Calculated properties

crystal	space group	system	method	remark	result	experimental value
CsCl-type LaHg	Pm-3m, cubic	-	PBE	-	N(E) within ~0.2 eV of EF 1.394 states/eV per atom; Fermi velocity averaged over the Fermi surface 3.478 10⁵ m/s	-
α-manganese telluride	P63/mmc, hexagonal	+0.5% uniaxial deformation along [1-100]	PBE	-	Fermi velocity averaged over the Fermi surface 2.848 10⁵ m/s; maximum spin magnetic moment on a single atom 3.862 μB; strain energy per atom 0.000 meV per atom; uniaxial stress σ (positive in tension) 0.283 GPa	unstrained MnTe (NiAs type, P63/mmc): ordered moment = 5 μB (for Mn)
ordered AsSbS1.5Te1.5	C2/m, monoclinic	-	PBE+D3(BJ)	-	mean distance d_avg of the 6 nearest atoms from the As site 2.792 Å	-
In2Ga3P3As2	Cm	-	HSE06@PBE	-	computed minimum direct band gap 1.152 eV	-
rock salt neodymium monosulfide	-	-2% equibiaxial strain in (001)	PET-OMat-S (machine-learned potential)	-	strain energy per atom 14.14 meV per atom; direction-averaged in-plane stress σip (positive for tension) -5.043 GPa	-
Cd1 Ni2 Ru1	Fm-3m, cubic	-	PBE	-	N(E) within ~0.2 eV of EF 1.370 states/eV per atom; Fermi velocity averaged over the Fermi surface 1.724 10⁵ m/s; spin polarization around the Fermi energy -56.87 %; maximum spin magnetic moment on a single atom 1.311 μB	-
ordered Sn0.5Ge0.5O2	Cmmm, orthorhombic	+1.5% uniaxial deformation along [100]	LDA	-	lowest q = 0 optical phonon frequency ν_opt (minus sign if imaginary) 114.1 cm⁻¹	-
Bi2 Ni3 Sn2	C2/m, monoclinic	biaxially strained by -3% in the (010) plane, cell otherwise fixed	PET-OMat-S (machine-learned potential)	-	strain energy per atom 21.01 meV per atom; direction-averaged in-plane stress σip (positive for tension) -6.216 GPa	-
In2 La1 N3	P-3m1, trigonal	P3m1 configuration, 33% heteroatomic pairs	HSE06@PBE	-	computed VBM–CBM gap 1.17 eV	-
Cd2Zn2S3Se	P3m1	+2.4% uniaxial strain along [1-100]	PET-OMat-S (machine-learned potential)	-	strain energy per atom 2.466 meV per atom; uniaxial stress σ (positive in tension) 1.357 GPa	-
Ag1 C2 K1 Mo2	P-6m2, hexagonal	+0.75% uniaxial deformation along [0001]	PBE	-	atomic volume 15.8 Å³/atom	-
Al3 Ni1 Y1	Pnma, orthorhombic	-	PBE	-	ΔEf -0.60 eV per atom	formation enthalpy = -299 kJ/mol (high-temperature direct synthesis calorimetry)
Fe3 Li3 O8 Pd1	R-3m, rhombohedral	-	r²SCAN	-	atomic volume 9.8 Å³/atom	-
GaB2As2Sb	P3m1	-	LDA	-	lowest q = 0 optical phonon frequency ν_opt (minus sign if imaginary) 66.51 cm⁻¹	-
Hf2CN	R-3m	+3% biaxial strain in the (11-20) plane, other dimensions held	PBEsol	-	N(E) within ~0.2 eV of EF 0.238 states/eV per atom; Fermi velocity averaged over the Fermi surface 8.655 10⁵ m/s; strain energy per atom 40.71 meV per atom; direction-averaged in-plane stress σip (positive for tension) 17.39 GPa	-
Au5 Sr1	P6/mmm, hexagonal	-	RPBE	-	N(E) within ~0.2 eV of EF 0.370 states/eV per atom	-
YB6 (yttrium hexaboride)	Pm-3m, cubic	-	r²SCAN	-	atomic volume 9.8 Å³/atom	-
Fe6CoNi	Amm2	-	EAM (force field)	-	bulk elastic modulus 169 GPa	-
SnHf2SiO8	P2	-	PBEsol	-	computed minimum direct band gap 3.614 eV	-
ordered Li3OCl0.5Br0.5	P4/mmm, tetragonal	-2% equibiaxial strain in (001)	LDA	-	orientationally averaged effective hole mass (harmonic average) 1.010 m_0; strain energy per atom 3.596 meV per atom; direction-averaged in-plane stress σip (positive for tension) -2.677 GPa	-
Ta4WTiC6	C2/m	+2.4% biaxial strain in the (100) plane, other dimensions held	revTPSS	-	N(E) within ~0.4 eV of EF 0.345 states/eV per atom	-
C2 Cr2 Ti1 W1	P4mm, tetragonal	-1.5% uniaxial deformation along [110]	PET-MAD-S 1.6 (machine-learned potential)	-	strain energy per atom 4.208 meV per atom; uniaxial stress σ (positive in tension) -8.313 GPa	-
Hf1 Se1 Te1	C2/m, monoclinic	-	PBE+D3(BJ)	-	N(EF) 0.137 states/eV per atom	-
Ag1 Al1 Co1 Ir1	F-43m, cubic	-	PET-OMat-S (machine-learned potential)	without LO-TO splitting	highest phonon wavenumber at q = 0 (without LO–TO splitting) 261 cm⁻¹	-
Re1 Se4 V1	P-6m2, hexagonal	-	PBE+D3(BJ)	-	ΔEf -0.42 eV per atom	-
ordered Sn0.4375Ge0.125Si0.4375	P3m1, trigonal	-	MACE-MPA-0 (machine-learned potential)	-	ΔEf 0.14 eV per atom	-
Ag3 In3 Sb1 Sn1	Pm, monoclinic	+1.2% equibiaxial strain in (010)	LDA	-	strain energy per atom 1.138 meV per atom; direction-averaged in-plane stress σip (positive for tension) 0.527 GPa	-
ordered Sc0.5In0.25Al0.25N	R-3m, rhombohedral	biaxially strained by +2.4% in the (0001) plane, cell otherwise fixed	PBEsol	doubtful	strain energy per atom 19.42 meV per atom	-
Al1 Cs1 O4 Si1	P1, triclinic	-	LDA	-	ΔEf -3.10 eV per atom	-
Al2 In1 N3	Cmc21, orthorhombic	+3% equibiaxial strain in (001)	MACE-MPA-0 (machine-learned potential)	-	atomic volume 12.6 Å³/atom	-
NaCl-type vanadium monohydride	-	-	r²SCAN	without LO-TO splitting	highest phonon wavenumber at q = 0 (without LO–TO splitting) 1039 cm⁻¹	-
HfSiO4	C2	on the lattice of GeSiO4	PBE	-	mean nearest-neighbour distance 1.743 Å; mean distance d_avg of the 4 nearest atoms from the Hf site 1.944 Å	-